Computed values

Experimentally, unstrained SiC (4H, P63mc) has a static permittivity of 9.7 (300 K). Calculations on 4H-carborundum [P6_3mc] (biaxially strained by -3.6% in the (0001) plane, cell otherwise fixed) with PBEsol yield a static permittivity of 10.3.
With r2SCAN, we obtain for InGaP2 [Pmn2_1] a static permittivity of 12.2.
Calculations on AlTaO4 [I-4m2] with PBE yield a static permittivity of 16.9.
Experiment gives Al0.75Sc0.25N (wurtzite, P63mc) a static permittivity of 12.5 (film, along c, impedance spectroscopy). With PBEsol, we obtain for ScAl3N4 [Pm-3m] (under uniaxial strain of +2% in the [110] direction) a static permittivity of 38.5.
Calculations on ScAlIn2N4 [P2/m] with PBE (remark: doubtful) yield a static permittivity of 51.6.
As measured, unstrained Al2O3 (corundum, R-3c) has a static permittivity of 10 (microwave ceramic). With PBE, we obtain for alpha-Al2O3 [R-3c] (-3.6% biaxial strain in the (0001) plane) a static permittivity of 9.5.
With PBEsol, we obtain for Ti2CO2 [I-4m2] (P = 6 GPa) (remark: doubtful) a static permittivity of 24.7.
In experiments on AlAs (zincblende, F-43m), the static permittivity is 10.1 (300 K). Calculations on wurtzite aluminium arsenide [P6_3mc] with PBE yield a static permittivity of 11.5.
Calculations on spinel Y2CdS4 [Fd-3m] (+1.5% biaxial strain in the (001) plane) with r2SCAN yield a static permittivity of 13.3.
Experiment gives LaAlO3 (R-3c) a static permittivity of 23 (rhombohedral perovskite, 298 K). With PBEsol, we obtain for rhombohedral lanthanum aluminum oxide [R-3c] a static permittivity of 26.6.
In the lab, unstrained AlP (F-43m) shows a static permittivity of 9.8 (compilation). With PBEsol, we obtain for cubic aluminium phosphide (under uniaxial strain of +3% in the [001] direction) a static permittivity of 10.6.
Calculations on Cu3TeS3Cl [R3m] (+2% biaxial strain in the (0001) plane) with PBEsol (remark: doubtful) yield a static permittivity of 13.8.
As measured, unstrained SiO2 (quartz, P3121) has a static permittivity of 4.6 (298 K, at 1 MHz). Calculations on α-quartz silicon dioxide (-1% (0001) biaxial strain) with PBE yield a static permittivity of 4.6.
Calculations on AlBN2 [P3m1] (-4.5% biaxial strain in the (0001) plane) with PBE yield a static permittivity of 8.8.
Calculations on chalcopyrite ZnSiAs2 [I-42d] (-3% biaxial strain in the (001) plane, other dimensions held) with PBEsol (remark: doubtful) yield a static permittivity of 13.7.
Experiment gives Ba2YTaO6 (Fm-3m) a static permittivity of 37.3 (ceramic, microwave frequency). With PBEsol, we obtain for Ba2YTaO6 [Fm-3m] (remark: doubtful) a static permittivity of 62.0.
With PBEsol, we obtain for InAl3O6 [R3] (+2% (0001) biaxial strain) a static permittivity of 12.8.
Calculations on YScGaN3 [P3m1] with PBEsol yield a static permittivity of 50.5.
With PBEsol, we obtain for scheelite-type sodium rhenate(VII) a static permittivity of 7.7.
With PBEsol, we obtain for ScInN2 [R-3m] a static permittivity of 42.9.
Calculations on ScTlS2 [P63/mmc] (+1% biaxial strain in the (10-10) plane) with PBEsol yield a static permittivity of 30.1.
In experiments on unstrained TiO2 (rutile, P42/mnm), the static permittivity is 85 (ceramic). With PBEsol, we obtain for rutile titania (-2.4% (100) biaxial strain) a static permittivity of 188.0.
With revPBE+D3(BJ), we obtain for vacancy-ordered double perovskite Rb2TeCl6 [Fm-3m] a static permittivity of 7.7.
Calculations on ZrTiCo2Bi2 [P-4m2] with r2SCAN (remark: doubtful) yield a static permittivity of 31.3.